{"formula": "trigonal tellurium", "sg": "P3_121", "case": "ε_[11-20] = +1.5%, uniaxial", "xc": "PBE+D3(BJ)", "min. optical phonon freq. at Γ (imag. as negative) [cm⁻¹]": 77.77}
{"formula": "KAg2PS4", "sg": "I-42m", "xc": "PET-MAD-S 1.6 (machine-learned potential)", "cell volume per atom [Å³/atom]": 22.7, "experiment": "volume = 22.56 Å³/atom (diffraction)"}
{"formula": "wurtzite gallium arsenide", "sg": "P6_3mc", "case": "ε_[0001] = -0.75%, uniaxial", "xc": "GFN1-xTB (tight binding)", "min. optical phonon freq. at Γ (imag. as negative) [cm⁻¹]": 46.75}
{"formula": "NaSrCoF6", "sg": "P1", "xc": "PBE+U", "formation enthalpy [eV/atom]": -3.09}
{"formula": "HZO", "sg": "Cmmm", "case": "+1.5% (001) biaxial strain", "xc": "DFT (PBE)", "cell volume per atom [Å³/atom]": 13.2}
{"formula": "cubic SrF2", "sg": "Fm-3m", "case": "at 6 GPa", "xc": "DFT (PBE)", "cell volume per atom [Å³/atom]": 15.5, "experiment": "SrF2 (Fm-3m) at ambient pressure: volume = 15.54 Å³/atom (diffraction)"}
{"formula": "InGa3O6", "sg": "Cm", "case": "ε_[001] = +0.8%, uniaxial", "xc": "DFT (PBE)", "cell volume per atom [Å³/atom]": 12.0}
{"formula": "L10 NiFe", "sg": "P4/mmm", "case": "-1.5% biaxial strain in the (001) plane", "xc": "PET-OMat-S (machine-learned potential)", "energy relative to the unstrained structure [meV per atom]": 3.651, "mean in-plane normal stress in the tension-positive convention [GPa]": -3.652}